Computed values

rutile TiO2 (P4_2/mnm), (001)-plane biaxial strain: -0.75% by GGA-PBEsol → lattice parameter a 4.564 Å, lattice parameter c 2.962 Å, crystallographic density Dx 4.300 g/cm^3, mean nearest-neighbor separation 1.947 Å, shortest O–neighbor distance in the first coordination shell 1.947 Å, longest O–X distance (X = first-shell neighbor) 1.963 Å; vs lab value: unstrained TiO2 (P42/mnm): a = 4.59, c = 2.96 Å (powder, X-ray diffraction); unstrained TiO2 (rutile, P42/mnm): density = 4.24 g/cm³ (specific gravity of mineral)
BiAsN2F2 (C2/c) by PBE+D3(BJ) → lattice parameter a 7.372 Å, b 12.06 Å, lattice parameter c 5.239 Å, crystallographic density Dx 6.301 g/cm^3, mean nearest-neighbor separation 1.834 Å, angle between the a and c axes of the conventional cell 127.7 degrees
ordered CuCl0.25I0.75 (Cm) by GGA-PBEsol → lattice parameter a 15.14 Å, b 4.111 Å, lattice parameter c 7.041 Å, crystallographic density Dx 5.721 g/cm^3, mean nearest-neighbor separation 2.445 Å, angle between the a and c axes of the conventional cell 117.4 degrees
Mg2ZnCl6 (C2/m), +1% biaxial strain in the (001) plane by PBE+D3(BJ) → lattice parameter a 6.283 Å, b 10.88 Å, lattice parameter c 6.175 Å, crystallographic density Dx 2.731 g/cm^3, mean nearest-neighbor separation 2.489 Å, shortest Cl–neighbor distance in the first coordination shell 2.482 Å
SnGe2SiO8 (P3), at 5 GPa by GGA-PBE → lattice parameter a 5.025 Å, lattice parameter c 9.290 Å, crystallographic density Dx 3.433 g/cm^3, mean nearest-neighbor separation 1.700 Å, shortest Si–neighbor distance in the first coordination shell 1.601 Å, longest Si–X distance (X = first-shell neighbor) 1.630 Å
RuCo2NiSi8 (C2/m) by r2SCAN meta-GGA → lattice parameter a 12.75 Å, b 3.787 Å, lattice parameter c 6.639 Å, crystallographic density Dx 5.280 g/cm^3, mean nearest-neighbor separation 2.305 Å, angle between the a and c axes of the conventional cell 99.75 degrees
MnNa2Cl4 (Pbam), moments aligned ferromagnetically by GGA-PBE → lattice parameter a 6.953 Å, b 12.02 Å, lattice parameter c 3.865 Å, crystallographic density Dx 2.495 g/cm^3, mean nearest-neighbor separation 2.619 Å; vs lab value: MnNa2Cl4 (Pbam): a = 6.93, b = 11.86, c = 3.86 Å (diffraction, on the paper's own axes); MnNa2Cl4 (Sr2PbO4 type, Pbam): density = 2.54 g/cm³ (single crystal, X-ray density)
B2 CoHf by GGA-PBE → lattice parameter a 3.172 Å, crystallographic density Dx 12.35 g/cm^3, mean nearest-neighbor separation 2.747 Å; vs lab value: a = 3.164 Å (CsCl type)
NbHf3N4 (C2/m), (010)-plane biaxial strain: -2.4% by GGA-PBEsol → lattice parameter a 10.20 Å, b 3.210 Å, lattice parameter c 5.384 Å, crystallographic density Dx 13.12 g/cm^3, mean nearest-neighbor separation 2.174 Å, shortest N–neighbor distance in the first coordination shell 2.154 Å
GeBiSbSe4 (I-4m2), at 3 GPa by GGA-PBEsol → lattice parameter a 5.629 Å, lattice parameter c 11.07 Å, crystallographic density Dx 6.808 g/cm^3, mean nearest-neighbor separation 2.753 Å, shortest Se–neighbor distance in the first coordination shell 2.670 Å, longest Se–X distance (X = first-shell neighbor) 2.866 Å
NbP (I4_1md), (001)-plane biaxial strain: -2% by GGA-PBEsol → lattice parameter a 3.253 Å, lattice parameter c 11.53 Å, crystallographic density Dx 6.747 g/cm^3, mean nearest-neighbor separation 2.497 Å, shortest P–neighbor distance in the first coordination shell 2.497 Å, longest P–X distance (X = first-shell neighbor) 2.508 Å; vs lab value: unstrained NbP (β, I41md): a = 3.34, c = 11.408 Å, density = 6.48 g/cm³
Ba2LaTaO6 (C2/m), -2% biaxial strain in the (001) plane by GGA-PBEsol → lattice parameter a 10.27 Å, b 5.939 Å, lattice parameter c 6.187 Å, crystallographic density Dx 7.321 g/cm^3, mean nearest-neighbor separation 2.177 Å, shortest O–neighbor distance in the first coordination shell 1.995 Å